Relaxed structures from a DFT study of β-Ga2O3 (C2/m) with Pb on 4.17% of the Ga sites (1.6×10²¹ cm⁻³); periodic array of neutral dopants, site beside 6 O, at the undoped r2SCAN lattice

They can include metastable forms, forms that only their symmetry keeps from distorting, and reference structures, such as a clean host or a free molecule. Many lattices were held, and may come from another functional.

A doped cell (23 Ga, 36 O and 1 Pb atoms, net moment 0.9 μB), relaxed in r2SCAN on the undoped crystal's lattice:
60
Lattice="4.7396 4.5596 5.6432 -4.7396 4.5596 -5.6432 -7.5168 4.5596 5.6385" pbc="T T T"
Ga -4.007 4.507 -3.966
O -3.53 4.569 -2.194
Ga -6.844 7.599 -1.654
O -5.795 6.1 -1.415
Ga -3.915 6.065 -0.976
O -8.167 7.599 -0.355
O -2.035 3.04 -0.343
O -2.042 6.067 -0.316
O -10.213 9.12 0.348
O -4.117 4.551 0.356
O -4.106 7.599 0.394
Ga -8.339 6.074 1.04
Ga -8.339 9.125 1.04
Ga -2.269 1.495 1.061
Ga -2.269 4.584 1.061
Ga -2.223 7.599 1.079
O -0.422 1.311 1.35
O -0.422 4.768 1.35
O -6.437 6.075 1.362
O -0.316 7.599 1.41
O -6.437 9.123 1.362
Ga -5.453 7.599 1.643
Pb 0.729 3.04 1.686
Ga -5.443 4.566 1.666
Ga 0.732 6.132 1.677
O -2.555 3.04 2.208
O -2.65 6.093 2.232
O -8.702 7.599 2.202
O -2.65 9.106 2.232
O -8.692 10.655 2.196
O -4.948 4.537 3.426
O 1.21 6.07 3.45
O -4.925 7.599 3.373
O -4.948 10.662 3.426
O 1.379 3.04 3.676
Ga -2.052 6.07 3.96
Ga -8.217 7.599 3.977
Ga -2.052 9.129 3.96
Ga -8.243 10.635 3.992
O -1.055 4.539 4.228
O -1.064 7.599 4.249
O -7.206 6.079 4.256
O -7.206 9.12 4.256
O -7.238 12.159 4.276
Ga -5.262 6.077 4.524
Ga -5.262 9.121 4.524
Ga 0.841 7.599 4.583
Ga -5.33 12.159 4.607
Ga 0.825 4.574 4.667
O 2.698 4.572 5.327
O -3.371 6.035 5.269
O -3.371 9.164 5.269
O -5.297 7.599 5.797
O 0.623 6.088 5.999
O -5.474 10.638 5.991
Ga -3.537 7.599 6.651
O -1.67 7.599 7.006
Ga -0.703 6.073 7.31
O -3.953 9.103 7.839
Ga -3.503 9.124 9.636

A doped cell (23 Ga, 36 O and 1 Pb atoms, net moment 0.9 μB), relaxed in r2SCAN on the undoped crystal's lattice:
60
Lattice="4.7396 4.5596 5.6432 -4.7396 4.5596 -5.6432 -7.5168 4.5596 5.6385" pbc="T T T"
Ga -4.03 4.547 -3.974
O -3.62 4.539 -2.195
Ga -6.837 7.597 -1.678
O -5.824 6.093 -1.387
Ga -3.918 6.085 -1.065
O -2.028 3.038 -0.365
O -8.159 7.598 -0.362
O -2.042 6.095 -0.329
O -4.05 4.588 0.322
O -4.101 7.599 0.341
O -10.261 9.083 0.324
Ga -2.199 1.515 1.032
Ga -2.2 4.563 1.033
Ga -8.329 6.134 1.015
Ga -8.33 9.062 1.015
Ga -2.223 7.598 1.064
O -0.308 7.599 1.345
O -0.316 1.497 1.392
O -0.317 4.582 1.391
O -6.407 6.065 1.394
O -6.408 9.133 1.393
Ga 0.634 3.04 1.654
Ga -5.297 4.618 1.685
Ga 0.709 6.091 1.669
Ga -5.423 7.599 1.666
O -2.581 3.039 2.191
O -2.6 6.071 2.204
O -8.688 7.598 2.191
O -2.599 9.126 2.204
O -8.887 10.342 2.346
O 1.197 3.039 3.409
O 1.119 6.098 3.448
O -4.913 7.6 3.435
O -4.936 4.564 3.462
O -4.935 10.634 3.461
Ga -2.091 6.057 3.965
Ga -8.22 7.598 3.958
Ga -2.09 9.14 3.964
Ga -8.228 10.587 4.042
O -7.258 12.158 4.107
O -1.085 4.544 4.254
O -7.206 6.098 4.283
O -1.136 7.598 4.266
O -7.207 9.1 4.28
Ga 0.821 4.552 4.577
Ga -5.316 6.079 4.591
Ga 0.787 7.598 4.607
Ga -5.317 9.12 4.592
Ga -5.342 12.158 4.583
O -3.437 5.942 5.247
O -3.436 9.256 5.246
O 2.698 4.543 5.315
O -5.618 7.601 5.925
O 0.689 6.049 5.964
O -5.521 10.673 5.968
Pb -3.553 7.599 6.895
O -1.378 7.599 6.988
Ga -0.557 6.02 7.327
O -4.144 9.415 7.99
Ga -3.487 9.17 9.687
